Simulation summary

Formula & Space group & Case & Functional & Remark & Cell volume per atom [Å³ per atom] & experiment \\
\hline
Ni2CuPb & Pmmn & - & PBEsol & - & 13.6 & - \\
VCo$_{5}$Al$_{2}$ & R$\bar{3}$m, #166 & - & MACE-MPA-0 (machine-learned potential) & - & 11.6 & - \\
pyrite-type plumbic oxide & Pa$\bar{3}$, #205 & (001) in-plane biaxial strain of +0.5% & r2SCAN & - & 13.0 & unstrained PbO2 (P42/mnm): volume 13.87 Å³/atom (diffraction) \\
NiCrSb$_{2}$ & P6$_{3}$/mmc, #194 & - & BEEF-vdW & not the ground state & 20.4 & - \\
β-dialuminium titanium pentaoxide & - & (001) in-plane biaxial strain of -1.2% & SevenNet-0 (machine-learned potential) & - & 10.3 & - \\
magnesium metasilicate post-perovskite & Cmcm, #63 & (001) in-plane biaxial strain of -1% & PBEsol & - & 8.0 & unstrained MgSiO3 (Pbca): volume 10.40 Å³/atom (diffraction) \\
RuAsTe & P21 & - & PBEsol & - & 19.5 & - \\
C$_{9}$H$_{6}$FeO$_{8}$ & P$\bar{1}$, #2 & - & PET-MAD-S 1.6+D3(BJ) (machine-learned potential) & - & 11.5 & volume 11.81 Å³/atom (100 K, diffraction) \\
Ir6CoSi7 & P4/mmm & - & MACE-MPA-0 (machine-learned potential) & - & 12.9 & - \\
Cd6S2Se3Te & Cm & -0.8% biaxial strain in the (001) plane & HSE06 & - & 28.6 & - \\
D019 Ti3In & P63/mmc & - & SevenNet-l3i5 (machine-learned potential) & - & 18.2 & - \\
VSTe & I2$_{1}$2$_{1}$2$_{1}$, #24 & - & MACE-MPA-0 (machine-learned potential) & - & 28.9 & - \\
Al$_{7}$P$_{2}$As$_{4}$Sb & R3m, #160 & under 4 GPa & TM & - & 21.7 & - \\
TiMo$_{2}$Al$_{2}$ & P4/mbm, #127 & (110) in-plane biaxial strain of -3.6% & HSE06 & - & 14.5 & - \\
BeZn$_{3}$S$_{3}$Se & Cm, #8 & - & r2SCAN & - & 18.9 & - \\
SrPd$_{2}$SnP & I4mm, #107 & - & r2SCAN & - & 20.6 & - \\
Pt$_{3}$Ni$_{3}$Zn$_{2}$ & Pmmm, #47 & - & r2SCAN & - & 13.1 & - \\
ordered Rb$_{1.5}$K$_{0.5}$ZnPb & Pm, #6 & (001) in-plane biaxial strain of -0.75% & r2SCAN & - & 39.3 & - \\
Sn$_{6}$S$_{2}$PoTe$_{3}$ & C2/m, #12 & - & r2SCAN & - & 30.3 & - \\
UIr6Ge6 & P6/mmm & - & rVV10 & not the ground state & 17.0 & - \\
ZrMn$_{2}$Cu$_{3}$ & P4/mmm, #123 & - & PBEsol & - & 13.7 & - \\
Nb2Ni & Fmmm & - & rVV10 & - & 15.9 & - \\
RuIrNi2Al4 & Pmm2 & +0.75% biaxial strain in the (001) plane & PET-OMat-S (machine-learned potential) & - & 13.0 & - \\
Cd5MgSe4Te2 & P3m1 & -0.8% uniaxial strain along [11-20] & r2SCAN & - & 30.4 & - \\
BaRuN$_{3}$ & Pmc2$_{1}$, #26 & - & r2SCAN & - & 18.3 & - \\
MnAu2Sn & Fm-3m & +1.5% uniaxial strain along [111] & PBEsol & - & 18.0 & - \\
SrTiV$_{2}$O$_{8}$ & P$\bar{3}$m1, #164 & - & r2SCAN & - & 14.6 & - \\
Ag$_{2}$Al & Cmcm, #63 & - & LDA & - & 15.7 & - \\
PbSn$_{2}$S$_{3}$ & P$\bar{3}$m1, #164 & -1.5% [1$\bar{1}$00] uniaxial strain & optPBE-vdW & - & 26.0 & - \\
Sr$_{4}$IrAg$_{3}$ & R$\bar{3}$m, #166 & - & HSE06 & - & 28.5 & - \\
SnSi5 & P3m1 & - & PBEsol & - & 22.1 & - \\
hexaindium heptasulfide & P2$_{1}$/m, #11 & -1.6% [010] uniaxial strain & r2SCAN & - & 23.3 & unstrained In6S7 (P21/m): volume 22.86 Å³/atom (diffraction) \\